AuRuTe₄ (#10) by r2SCAN+rVV10 => interband ε2 (0.5 eV) 35, interband ε2 (0.75 eV) 23, interband ε2 (1 eV) 24, interband ε2 (1.25 eV) 25, interband ε2 (1.5 eV) 25, interband ε2 (2 eV) 19
HgUO₄ (#65) by r2SCAN+rVV10 => distance to the next valence band 0.70 eV
TiCo2Pt (P4/mmm) by r2SCAN => magnetisation 0.42 T, spin polarisation at Fermi level -90 %
CsCN5 (P21/c) by HSE06 => calculated band gap 3.56 eV
Nb₃S (#121) by r2SCAN => interband ε2 (0.5 eV) 85, interband ε2 (0.75 eV) 68, interband ε2 (1 eV) 59, interband ε2 (1.25 eV) 52, interband ε2 (1.5 eV) 44, interband ε2 (2 eV) 33
EuAl₂Ge₂ (#164) by r2SCAN => magnetisation 0.73 T, spin polarisation at Fermi level 72 % [experimental value: saturation moment per atom = 1.4 μB (trigonal CaAl2Si2-type, single crystal, 2 K, isothermal magnetization)]
VWO₄ (#109) by r2SCAN+U shifted to the HSE06 gap => calculated onset above band gap 0.09 eV, onset of direct absorption at 10 per μm 1.48 eV, direct absorption at 589 nm 9.6 per μm, efficiency of an ideal solar cell 0.5 μm thick by direct absorption 27.4 %
CaFeAl₉ (#194), Fe-57 Mossbauer data by r2SCAN => isomer shift against α-iron (Fe) 0.01 mm/s, quadrupole splitting (Fe) -0.21 mm/s, field gradient Vzz (Fe) -1.28 ×10²¹ V/m², field gradient's asymmetry (Fe) 0.00